Simulation summary

| Crystal | Symmetry | Case | lab value | Method | Remark | Result |
|---|---|---|---|---|---|---|
| COSSi2 | Cc, No. 9 | - | - | SevenNet-l3i5 (machine-learned potential) | - | V/N 16 Å^3/atom |
| WMoSi4 | C2/m | neutral W-on-Mo antisite, 36-atom cell, from the pure elements | - | DFT (PBEsol) | - | ΔEf 0.5 eV |
| Au2In2SbSn | Pmm2, No. 25 | point defect Zn_In (site 1 of 4), 1 of 8 replaced | - | DFT (PBEsol) | - | substitution energy E_sub 0.1 eV |
| In3AlPSb3 | Amm2 | - | - | DFT (r2SCAN) | - | unit-cell edge length a 4.448 Å; b 8.911 Å; lattice parameter c 12.61 Å; density 5.102 g cm⁻³; average nearest-neighbor distance 2.625 Å; mean separation ⟨d⟩ between aluminum and its 4 closest neighbors 2.659 Å |
| (010) PtSiTi surface | Pnma, No. 62 | thickness t = 3.8 Å | - | DFT (PBEsol) | - | electron work function 4.5 eV |
| Al4GeSiS10 | Pmn21 | - | - | DFT (PBE) | - | unit-cell edge length a 7.179 Å; b 9.967 Å; lattice parameter c 9.796 Å |
| GeO8SiSn2 | Cmm2, No. 35 | - | - | PBE+D3(BJ) | - | calculated largest energy gap near the Fermi level 1.002 eV; calculated energy of the lowest unoccupied state relative to the highest occupied state 1.002 eV |
| rhombohedral Sb | - | neutral point defect H_i, pure-element reservoirs, 32-atom supercell | - | DFT-LDA | doubtful: it includes the strain energy of another functional's geometry | ΔEf 0.8 eV |
| Se4TaW | C2/m, No. 12 | two-dimensional (2D) nanosheet, 3 layers thick | - | WC | - | electron work function 5.5 eV |
| (100) Cl2Sr surface | Pnnm, No. 58 | thickness t = 16.5 Å | bulk Cl2Sr (Fm-3m): band gap = 7.5 eV (Cl K and L2) | HSE06@PBE | - | calculated smallest direct gap 6.383 eV |
| KO4Cl | Pnma | - | band gap = 6.0 eV (approximate value) | DFT (PBEsol) | - | calculated smallest direct gap 5.786 eV |
| dhcp Al | P63/mmc, No. 194 | neutral point defect Va_Al (site 1 of 2), pure-element reservoirs, 48-atom supercell | - | DFT-LDA | doubtful: it includes the strain energy of another functional's geometry | ΔEf 0.6 eV |